Computed values

[r²SCAN] kesterite Cu2ZnSiS4 (space group I-4): average volume per atom = 17.9 Å^3/atom; vs experiment: Cu2ZnSiS4 (Pmn21): volume = 18.26 Å³/atom (296 K, diffraction)
[r2SCAN+rVV10] monoclinic WNi3P4 (space group P21/c): average volume per atom = 12.8 Å^3/atom
[r²SCAN] tetragonal Sr3HfO5 (space group P-4n2): average volume per atom = 15.9 Å^3/atom
[r2SCAN+U] cubic TiO (space group Pm-3m), no spin: average volume per atom = 11.2 Å^3/atom; vs experiment: TiO (Fm-3m): volume = 9.89 Å³/atom (diffraction)
[r²SCAN] orthorhombic CoZn2In (space group Cmmm): average volume per atom = 16.9 Å^3/atom
[r2SCAN+rVV10] TiSn2SiS6 (space group P-1), no spin: average volume per atom = 23.1 Å^3/atom
[r2SCAN+U+rVV10] Mg2B6O9ClF2(NO3) (space group P3), no spin: average volume per atom = 10.5 Å^3/atom
[r²SCAN] tetragonal Ba8Ta9O27 (space group P4/mmm): average volume per atom = 13.8 Å^3/atom
[r2SCAN+rVV10] orthorhombic YC (space group Pccn): average volume per atom = 17.0 Å^3/atom
[r2SCAN+rVV10] rhombohedral Bi (space group R-3c), no spin: average volume per atom = 32.2 Å^3/atom; vs experiment: Bi (R-3m): volume = 35.39 Å³/atom (diffraction)
[r2SCAN+U+rVV10] monoclinic Bi2CoSnO6 (space group P21/c): average volume per atom = 12.7 Å^3/atom
[r²SCAN] Ba5CAs2 (space group P1): average volume per atom = 39.7 Å^3/atom
[r²SCAN] RbK5Si6B18 (space group P3m1): average volume per atom = 13.1 Å^3/atom
[r²SCAN] monoclinic CaRuInGe2 (space group P21/m), no spin: average volume per atom = 21.1 Å^3/atom
[r²SCAN] HfAl3Si (space group Cmcm), no spin: average volume per atom = 16.4 Å^3/atom
[r²SCAN] trigonal B5C36N5 (space group P3m1): average volume per atom = 9.2 Å^3/atom
[r²SCAN] cubic ZrNi2 (space group Fd-3m): average volume per atom = 13.8 Å^3/atom; vs experiment: volume = 13.84 Å³/atom (diffraction)
[r2SCAN+rVV10] HgGe2Bi2 (space group P-1): average volume per atom = 29.2 Å^3/atom
[r2SCAN+rVV10] CsCl-type CoSi: average volume per atom = 10.5 Å^3/atom
[r²SCAN] CsCl-type TiBe: average volume per atom = 12.6 Å^3/atom
[r²SCAN] cubic PaPt3 (space group Pm-3m): average volume per atom = 18.1 Å^3/atom
[r2SCAN+rVV10] tetragonal Cu2HgO4 (space group P42/mmc): average volume per atom = 13.1 Å^3/atom
[r²SCAN] monoclinic Cr5Sn (space group C2/m): average volume per atom = 15.2 Å^3/atom
[r2SCAN+rVV10] MgSb5 (space group C2/m): average volume per atom = 29.2 Å^3/atom
[r2SCAN+rVV10] monoclinic RhNbF8 (space group C2/c): average volume per atom = 11.3 Å^3/atom
[r²SCAN] cubic CoZn2 (space group Fm-3m), no spin: average volume per atom = 14.4 Å^3/atom
[r²SCAN] triclinic MoGa2B (space group P-1): average volume per atom = 14.6 Å^3/atom
[r²SCAN] orthorhombic YScMnNiIr (space group Pmmm): average volume per atom = 18.5 Å^3/atom
[r²SCAN] Ba2CrRuO6 (space group P-6m2): average volume per atom = 13.4 Å^3/atom
[r²SCAN] monoclinic PtAu2MoO6 (space group P21/m), no spin: average volume per atom = 14.8 Å^3/atom
[GGA-PBEsol] rhombohedral Ga2Ge7 (space group R-3m): average volume per atom = 22.5 Å^3/atom
[r2SCAN+U] triclinic NaSr5Ni5O15 (space group P1): average volume per atom = 12.2 Å^3/atom